DFT results

LaGaSe2 (C2); r2SCAN+rVV10; band gap pressure coefficient: -32.1 meV/GPa; computed V(dE_g/dV): 2.05 eV; computed dE_g^dir/d ln V: 1.45 eV; modulus of hydrostatic compression: 63.9 GPa
Se6SnSr5 (C2/m); r2SCAN+rVV10; band gap pressure coefficient: -84.7 meV/GPa; computed V(dE_g/dV): 4.06 eV; computed dE_g^dir/d ln V: 3.78 eV; modulus of hydrostatic compression: 47.9 GPa
InLaOP (R-3m); r2SCAN; band gap pressure coefficient: 22.4 meV/GPa; computed V(dE_g/dV): -1.83 eV; computed dE_g^dir/d ln V: -5.54 eV; modulus of hydrostatic compression: 81.9 GPa
Sr2SnO4 (P42/ncm); r2SCAN; band gap pressure coefficient: 70.9 meV/GPa; computed V(dE_g/dV): -8.65 eV; computed dE_g^dir/d ln V: -8.65 eV; modulus of hydrostatic compression: 122 GPa; vs expt.: Sr2SnO4 (I4/mmm): bulk modulus 122 GPa (powder, synchrotron XRD in a diamond anvil cell)
BaS3Si (C2/c); r2SCAN+rVV10; band gap pressure coefficient: -1.7 meV/GPa; computed V(dE_g/dV): 0.06 eV; computed dE_g^dir/d ln V: -0.45 eV; modulus of hydrostatic compression: 33.1 GPa
Nb2NiRuSn2 (I-42d); r2SCAN; band gap pressure coefficient: -3.8 meV/GPa; computed V(dE_g/dV): 0.62 eV; computed dE_g^dir/d ln V: 0.64 eV; modulus of hydrostatic compression: 163 GPa
CrF3 (Fd-3m); r2SCAN+U; band gap pressure coefficient: 30.8 meV/GPa; computed V(dE_g/dV): -1.94 eV; computed dE_g^dir/d ln V: -1.93 eV; volume dependence of the magnetic moment, ∂ln m/∂ln V: 0.06; modulus of hydrostatic compression: 62.9 GPa; vs expt.: CrF3 (R-3c): bulk modulus 29.2 GPa
H2O4S (C2/c); r2SCAN+rVV10; band gap pressure coefficient: 107 meV/GPa; computed V(dE_g/dV): -1.83 eV; computed dE_g^dir/d ln V: -2.97 eV; modulus of hydrostatic compression: 17.1 GPa
Ag2F8GaSr (P2/m); r2SCAN; band gap pressure coefficient: -38.0 meV/GPa; computed V(dE_g/dV): 1.25 eV; computed dE_g^dir/d ln V: 0.58 eV; volume dependence of the magnetic moment, ∂ln m/∂ln V: 0.05; modulus of hydrostatic compression: 33.0 GPa
AgCaFSe (P4/nmm); r2SCAN; band gap pressure coefficient: 43.2 meV/GPa; computed V(dE_g/dV): -2.85 eV; computed dE_g^dir/d ln V: -2.85 eV; modulus of hydrostatic compression: 65.8 GPa
CsO6Se2Tl3 (P-3); r2SCAN; band gap pressure coefficient: -26.2 meV/GPa; computed V(dE_g/dV): 0.68 eV; modulus of hydrostatic compression: 26.1 GPa
NaAg3S2 (Fd-3m); r2SCAN; band gap pressure coefficient: 37.2 meV/GPa; computed V(dE_g/dV): -1.30 eV; computed dE_g^dir/d ln V: -1.30 eV; modulus of hydrostatic compression: 34.9 GPa
C10H13O11Pr (P-1); r2SCAN+rVV10 (remark: 4f levels left out); band gap pressure coefficient: -71.2 meV/GPa; computed V(dE_g/dV): 1.75 eV; computed dE_g^dir/d ln V: 1.74 eV; modulus of hydrostatic compression: 24.6 GPa
BaMnO4Sr (I4mm); r2SCAN+U; band gap pressure coefficient: 23.8 meV/GPa; computed V(dE_g/dV): -2.78 eV; computed dE_g^dir/d ln V: -2.78 eV; volume dependence of the magnetic moment, ∂ln m/∂ln V: 0.38; modulus of hydrostatic compression: 117 GPa
CaZnP2O7 (P21/c); r2SCAN; band gap pressure coefficient: 41.3 meV/GPa; computed V(dE_g/dV): -3.00 eV; computed dE_g^dir/d ln V: -3.00 eV; modulus of hydrostatic compression: 72.7 GPa
CaV4S8 (Cm); r2SCAN; band gap pressure coefficient: -33.7 meV/GPa; computed V(dE_g/dV): 1.44 eV; computed dE_g^dir/d ln V: 0.93 eV; volume dependence of the magnetic moment, ∂ln m/∂ln V: 0.27; modulus of hydrostatic compression: 42.6 GPa
CuAu-type In0.5Ga0.5P; r2SCAN; band gap pressure coefficient: 76.8 meV/GPa; computed V(dE_g/dV): -5.90 eV; computed dE_g^dir/d ln V: -5.90 eV; modulus of hydrostatic compression: 76.8 GPa; vs expt.: In0.5Ga0.5P (alloy, F-43m): pressure slope of the gap 88 meV/GPa
MnO4Se (Pnma); r2SCAN+U; band gap pressure coefficient: -27.5 meV/GPa; computed V(dE_g/dV): 1.60 eV; computed dE_g^dir/d ln V: 1.62 eV; volume dependence of the magnetic moment, ∂ln m/∂ln V: 0.06; modulus of hydrostatic compression: 58.2 GPa
C24H24N4O4Si (P-1); r2SCAN+rVV10; band gap pressure coefficient: -73.5 meV/GPa; computed V(dE_g/dV): 0.88 eV; computed dE_g^dir/d ln V: 0.86 eV; modulus of hydrostatic compression: 12.0 GPa
K3SbS3 (P213); r2SCAN+rVV10; band gap pressure coefficient: 3.5 meV/GPa; computed V(dE_g/dV): -0.07 eV; computed dE_g^dir/d ln V: -0.05 eV; modulus of hydrostatic compression: 19.4 GPa
Ag2MgSe4Sn (I-42m); r2SCAN+rVV10; band gap pressure coefficient: 23.0 meV/GPa; computed V(dE_g/dV): -1.20 eV; computed dE_g^dir/d ln V: -1.20 eV; modulus of hydrostatic compression: 52.1 GPa
CrGaSe3 (Cmc2_1); r2SCAN+rVV10; band gap pressure coefficient: -88.3 meV/GPa; computed V(dE_g/dV): 3.06 eV; computed dE_g^dir/d ln V: 2.77 eV; volume dependence of the magnetic moment, ∂ln m/∂ln V: 0.23; modulus of hydrostatic compression: 34.6 GPa
CuIn3P2S2 (P-4m2); r2SCAN; band gap pressure coefficient: 55.9 meV/GPa; computed V(dE_g/dV): -3.92 eV; computed dE_g^dir/d ln V: -3.92 eV; modulus of hydrostatic compression: 70.1 GPa
AlB2FeO6 (R-3); r2SCAN+U; band gap pressure coefficient: 14.2 meV/GPa; computed V(dE_g/dV): -2.90 eV; computed dE_g^dir/d ln V: -2.85 eV; volume dependence of the magnetic moment, ∂ln m/∂ln V: 0.02; modulus of hydrostatic compression: 205 GPa